Computed values

With DFT (LDA), we obtain for Sr2ZrNbO6 (Pmm2, No. 25) a density of states within about 0.2 eV of the Fermi energy of 0.212 states/eV per atom.

Calculations on PdNi2 (P-3m1, No. 164) (ε_[0001] = +2%, uniaxial) with DFT-PBEsol yield a unit cell dimension a of 2.588 Å, a unit-cell parameter c of 6.290 Å, a volumetric mass density of 10.19 g/cm3, a mean nearest-neighbor separation of 2.490 Å, a minimum distance from Pd to its nearest neighbors of 2.588 Å and a maximum distance from Pd to its first-shell neighbors of 2.643 Å.

With DFT (LDA), we obtain for Cs2Na2OBr2 (I4/mmm, No. 139) a theoretical band-gap energy of 0.60 eV.

Calculations on Co2NiSn2S2 (C2/m, No. 12) (ε_[001] = +2%, uniaxial) with MACE-MPA-0 (machine-learned potential) yield an E_strain of 2.538 meV per atom and a σ_uniaxial (tensile > 0) of 2.535 GPa.

Calculations on a 2D slab of boron nitride with DFT-PBE (remark: without LO-TO splitting) yield a highest Γ-point phonon frequency of 1345 cm-1.

Calculations on CdSnO2 (P4/nmm, No. 129) (at 3 GPa) with DFT-r2SCAN yield a unit cell dimension a of 4.065 Å, a unit-cell parameter c of 9.173 Å, a volumetric mass density of 5.766 g/cm3, a mean nearest-neighbor separation of 2.222 Å, a minimum distance from Sn to its nearest neighbors of 2.273 Å and a maximum distance from Sn to its first-shell neighbors of 2.273 Å.

With PET-OMat-S (machine-learned potential), we obtain for HfNb3N4 (Imm2, No. 44) ((100) plane strained biaxially by +3%) a V/N of 11.6 Å^3/atom.

Calculations on MnFe2Ni3 (Pmma, No. 51) (ε_[001] = +0.75%, uniaxial) with DFT-PBE yield a unit cell dimension a of 5.041 Å, a unit-cell edge length b of 2.516 Å, a unit-cell parameter c of 10.80 Å, a volumetric mass density of 8.309 g/cm3, a mean nearest-neighbor separation of 2.512 Å and a minimum distance from Mn to its nearest neighbors of 2.516 Å.

Calculations on Nb3VSe8 (P3m1, No. 156) with PBE+D3(BJ) yield a V/N of 20.3 Å^3/atom.

Calculations on SnFCl (P4/nmm, No. 129) with AM05 (remark: without LO-TO splitting) yield a highest Γ-point phonon frequency of 291 cm-1.

Calculations on a 2D slab of tantalum disulfide (biaxial in-plane strain ε = +1%) with DFT-r2SCAN yield a lowest optical-branch frequency at the BZ center (negative for an imaginary mode) of 219.5 cm-1.

Measurements on ZnS (4-layer polytype, P63mc) at ambient pressure find a volume of 19.81 Å³/atom (diffraction). With PET-MAD-S 1.6 (machine-learned potential), we obtain for ZnS (P63mc) (at 12 GPa, started as P63mc) a V/N of 17.3 Å^3/atom.

Calculations on a 2D slab of ordered Sn0.5Ge0.5Se2 (biaxial in-plane strain ε = -1.2%) with DFT-PBEsol (remark: without LO-TO splitting) yield a highest Γ-point phonon frequency of 289 cm-1.

With DFT-PBE, we obtain for Ta2W2Mo (I4mm, No. 107) ((001) plane strained biaxially by +1%) a density of states within about 0.2 eV of the Fermi energy of 0.524 states/eV per atom, an E_strain of 4.337 meV per atom and a ⟨σ∥⟩ (tension positive) of 4.426 GPa.

Calculations on ordered HfS1.75Se0.25 (P3m1, No. 156) ((0001) plane strained biaxially by -2.25%) with GW (G₀W₀@PBE) yield a theoretical band-gap energy of 1.22 eV.

With DFT-PBEsol, we obtain for Zn2TiSiO6 (R3, No. 146) (remark: doubtful) an electron effective mass of 3.42 m0.

With MACE-MPA-0 (machine-learned potential), we obtain for Sb2AlNP2 (P3m1, No. 156) (remark: doubtful: it relaxed to a cell whose proportions differ from the given one's by over 8%) a V/N of 23.6 Å^3/atom.

With DFT-PBEsol, we obtain for ordered Sn0.125Si0.875 (Pm, No. 6) a compression modulus of 83 GPa.

Experimentally, unstrained NaAlSi (P4/nmm) has a volume of 21.03 Å³/atom (diffraction). Calculations on NaAlSi (P4/nmm, No. 129) (ε_[001] = +0.75%, uniaxial) with PET-MAD-S 1.6 (machine-learned potential) yield a V/N of 20.7 Å^3/atom.

With DFT-PBEsol, we obtain for ordered Mg0.5Zn0.5Se0.5Te0.5 (R3m, No. 160) an electron effective mass of 0.13 m0.

With DFT-PBE, we obtain for Ca6PAsCl6 (P4/mmm) a static εr of 10.9.

Experimentally, Bi (R-3m) has a volume of 35.39 Å³/atom (diffraction). With DFT-r2SCAN, we obtain for simple cubic bismuth a V/N of 34.5 Å^3/atom.

Calculations on ordered Ga0.5Al0.5N (Pm, No. 6) (+2.4% biaxial strain parallel to (010), zero out-of-plane strain) with revPBE+D3(BJ) yield a theoretical direct band gap of 2.584 eV.

With DFT (LDA), we obtain for WVF6Cl2 (Fm-3m, No. 225) a maximum site-projected spin moment of 2.337 Bohr magnetons.

With AM05, we obtain for TaRhCo2 (P4/mmm, No. 123) a density of states within about 0.2 eV of the Fermi energy of 0.847 states/eV per atom and an average electron speed at the Fermi level of 3.056 10⁵ m/s.

In experiments on AlTaO4 (C2/m), the volume is 11.73 Å³/atom (diffraction). With SevenNet-l3i5 (machine-learned potential), we obtain for aluminum tantalate (P-4m2, No. 115) a V/N of 10.1 Å^3/atom.

With PBEsol+D3(BJ), we obtain for In7P3Sb4 (Imm2, No. 44) a theoretical band-gap energy of 0.00 eV.

Calculations on LaTiAl2O6 (P4/mmm, No. 123) with DFT-r2SCAN yield a theoretical band-gap energy of 0.00 eV.

With DFT-PBEsol, we obtain for Ti7NbN8 (C2/m, No. 12) (ε_[100] = -2%, uniaxial) a V/N of 9.4 Å^3/atom.

With PET-OMat-S (machine-learned potential), we obtain for HfRhGe (P-62m, No. 189) (at 8 GPa) a V/N of 15.9 Å^3/atom.

With vdW-DF-cx, we obtain for MnPtTe2 (Pmma, No. 51) (ε_[100] = -1%, uniaxial) a net magnetic moment μ of 0.79 Bohr magnetons per atom.

Calculations on ordered W0.5Mo0.5S0.75Te1.25 (Pm, No. 6) with r²SCAN+D3(BJ) yield a formation enthalpy of -0.46 eV atom⁻¹.